First-principles data

compound, space group, system, lab value, theory, remark, net magnetic moment μ [Bohr magnetons per atom]
Ni2PtF8, "C2/m, monoclinic", "(001) face, 8.3 Å thick film", -, r²SCAN+rVV10, not the ground state, 0.36
Fe4Al3Si, "P4/mmm, tetragonal", "(110) face, 7.9 Å thick film", -, r2SCAN, -, 0.67
Ta2NbMo3Co15Pt3, "P1, triclinic", -, -, PBEsol, -, 0.22
Mn4AuC2As, "P-6m2, hexagonal", "(11-20) face, 5.9 Å thick film", -, PBEsol, -, 1.14
FeCoNi3, "I4mm, tetragonal", "(110) face, 3.5 Å thick film", -, LDA, -, 1.34
Ta2W, -, "(001)-oriented film, roughly 10 Å in thickness, outermost Ta sites occupied by V", -, HSEsol, -, 0.43
M'-GdTaO4, -, -, "GdTaO4 (C2/c): saturation moment per atom = 1.147 μB (powder, saturating magnetisation at 2 K and 9 T)", HISS, -, 1.17
YPt2Ni3, P6/mmm, -, -, r²SCAN+rVV10, -, 0.33